Simulation summary

Within OFR2, rhombohedral VAu3S3Te (R3m) is found to have a harmonic mean of the directional hole effective masses of 0.426 mₑ. tetragonal TaCs2OBr5 (I4mm) (constrained to the Cs2TaOCl5 lattice) was studied in HSE, where its computed band gap E_g equals 3.0 eV. monoclinic Ru2SiGe (P2_1) was studied in SevenNet-0 (machine-learned potential), where its cell volume per atom equals 14 Å³ per atom. Within r²SCAN+SOC, hexagonal Zr2Te (P6_3/mmc) (constrained to the Ti2Te lattice) is found to have a mean density of states in a window of roughly ±0.2 eV centred on E_F of 0.341 states/eV per atom. Within GGA-PBEsol, cubic Co4V4SiGe3 (P-43m) is found to have an electron effective mass m* of 0.38 mₑ. monoclinic C8H18As2O4 (C2/m) (at 2 GPa) was studied in r²SCAN+D3(BJ) (remark: doubtful), where its electron effective mass m* equals 3.02 mₑ. Co5Ni3Fe2 (Amm2) was studied in GGA-PBEsol, where its magnetic moment equals 1.5 μB per atom. SrMgPd2Cd (I-4m2) was studied in GGA-PBEsol, where its cell volume per atom equals 22 Å³ per atom. monoclinic ZnPbSn4Se6 (C2/m) was studied in GGA-PBEsol, where its cell volume per atom equals 25 Å³ per atom. orthorhombic In2Au5Cu (Pmm2) was studied in r²SCAN, where its maximum distance from In to its first-shell neighbors equals 3.028 Å. Zr3N4 (Pnma) was studied in GGA-PBEsol, where its Voigt–Reuss–Hill shear modulus equals 96.86 GPa, its E_VRH equals 251.8 GPa, its Poisson's ratio ν_H in the Hill approximation equals 0.300, its v_L (polycrystal) equals 7.253 km/s and its transverse elastic wave velocity in the polycrystal equals 3.877 km/s. In the lab, Zr3N4 (Pnma) shows a Young's modulus of 171.5 GPa (film, mean of five paired hardness and modulus readings). IrCu8 (I4/mmm) was studied in GGA-PBEsol, where its cell volume per atom equals 12 Å³ per atom. tetragonal PdCoTi2 (P4/mmm) was studied in MACE-MPA-0 (machine-learned potential), where its elastic stiffness constant C44 equals 46.71 GPa, its Poisson's ratio ν_H in the Hill approximation equals 0.372, its v_L (polycrystal) equals 4.919 km/s, its transverse elastic wave velocity in the polycrystal equals 2.222 km/s and its Θ_D (elastic) equals 306.9 K. monoclinic SbAlCl6 (C2/m) (biaxial ε_∥ = -0.5%, (010) plane) was studied in PBEsol+D3, where its computed smallest direct gap equals 3.522 eV. Within GGA-PBEsol, tetragonal In2Ga3P2Sb3 (I-4m2) is found to have an enthalpy of formation of -0.1 eV/atom. Within HSE, rhombohedral Al4ZnSb4S (R3m) is found to have a cell volume per atom of 28 Å³ per atom. monoclinic Hg4Mg4TeSSe6 (Cm) was studied in r²SCAN, where its cell volume per atom equals 28 Å³ per atom. orthorhombic NbLi3S2Se2 (Cmm2) (biaxial ε_∥ = +0.8%, (100) plane) was studied in SOGGA, where its electron effective mass m* equals 1.69 mₑ. Within HSE, tetragonal Al4NiPtRu2 (P4mm) is found to have a lowest zone-center optical phonon frequency (negative if imaginary) of 75.84 cm^-1. Within r²SCAN, orthorhombic Cu3TaTi2 (Cmmm) is found to have an enthalpy of formation of 0.0 eV/atom. Within GGA-PBEsol, trigonal PdCo9Fe2 (P3m1) (-2% uniaxial deformation along [0001]) (remark: doubtful) is found to have a mean density of states in a window of roughly ±0.4 eV centred on E_F of 1.161 states/eV per atom and a spin polarization near E_F of -34.28 %. Within mBJ, orthorhombic SnSi2O6 (C222) (biaxial ε_∥ = +2.4%, (001) plane) is found to have an electron effective mass m* of 0.83 mₑ. orthorhombic Pt3Sr4P (Pmm2) was studied in HSE, where its mean density of states in a window of roughly ±0.2 eV centred on E_F equals 0.276 states/eV per atom, its Voigt–Reuss–Hill shear modulus equals 24.62 GPa, its E_VRH equals 62.93 GPa, its Poisson's ratio ν_H in the Hill approximation equals 0.278, its v_L (polycrystal) equals 3.288 km/s and its transverse elastic wave velocity in the polycrystal equals 1.823 km/s. Cu2HgSnS3Te (Cm) (+3.6% shear strain between [001] and [010]) was studied in HSE (remark: doubtful), where its computed smallest direct gap equals 0.513 eV.